DFT results

## ordered Ga0.5Al0.5N (P3m1), ordered P3m1 structure with 25% unlike-atom pairs
DFT-PBEsol results
formation energy per atom: -1.07 eV atom⁻¹

## Cd3Zn3SeTe5 (P2/m), under 1.5 GPa
DFT (r2SCAN) results
a-axis length: 7.123 Å
cell parameter along the b axis: 4.102 Å
cell length c: 10.11 Å
calculated density: 7.034 g/cm³
mean nearest-neighbour (NN) spacing: 2.788 Å
min. Zn–1NN distance: 2.699 Å

## Sn5S2Se2Te (R3m), (10-10) in-plane biaxial strain of +1.6%
GAM results
strain energy per atom: 1.242 meV/atom
mean in-plane stress σ_∥ (positive = tensile): 0.398 GPa

## Re3Fe7Ni2Pd2 (P4mm)
SevenNet-0 (machine-learned potential) results
remark: doubtful: it relaxed to a cell whose proportions differ from the given one's by over 8%; without LO-TO splitting
ω_max(Γ): 290 cm⁻¹

## CaC2-type SrC2
AM05 results
remark: doubtful: it includes the strain energy of another functional's geometry
relative energy E_rel vs. the P-1 (form 1) polymorph: 2.740 meV/atom

## Sn4SiCGe4 (P1), +0.5% biaxial strain in the (001) plane
DFT (r2SCAN) results
longest Ge bond length in the first coordination shell: 2.670 Å
lattice strain Δd/d_0 of the (001) planes: -0.283 %

## TaMo3Pt2Co2 (Fmm2)
r2SCAN+rVV10 results
remark: doubtful: it includes the strain energy of another functional's geometry
formation energy per atom: -0.16 eV atom⁻¹

## Sc4IrCu3 (P4/mmm)
MACE-MPA-0 (machine-learned potential) results
single-crystal elastic constant C44: 52.19 GPa
Poisson's ratio from the Hill-averaged bulk and shear moduli: 0.287
v_L (polycrystal): 4.824 km/s
transverse sound velocity v_t of the polycrystalline aggregate: 2.634 km/s
θ_D from the mean sound velocity: 339.1 K

## ordered Ga0.2Al0.8P (I-4m2), with the lattice vectors of GaAl4As5
DFT-PBEsol results
θ_D from the mean sound velocity: 491.9 K

## In2Cu2BiSb (P-4m2)
DFT-PBEsol results
remark: doubtful: the k-mesh, or the interpolation on it, may be too coarse
electronic DOS in a window of about ±0.2 eV centered on the Fermi energy: 0.507 states/eV per atom

## CaZrN2 (I-42d)
RPA@r2SCAN results
formation energy per atom: -1.37 eV atom⁻¹

## Zr4V5 (I4/mmm)
DFT (r2SCAN) results
formation energy per atom: 0.15 eV atom⁻¹

## Ca8Co (Fm-3m), ε_[110] = -0.75%, uniaxial
vdW-DF-C09 results
calculated band gap: 0.00 eV

## ZrNi2Si2 (I4/mmm)
SevenNet-l3i5 (machine-learned potential) results
mean atomic volume: 13.8 Å³/atom
measured: volume 13.61 Å³/atom (diffraction)

## CeSc2In3 (P4/mmm)
DFT-PBEsol results
formation energy per atom: -0.45 eV atom⁻¹

## MnAs2Se2 (P-3m1)
DFT (LDA) results
remark: doubtful
spin polarization ratio near the Fermi energy: -12.97 %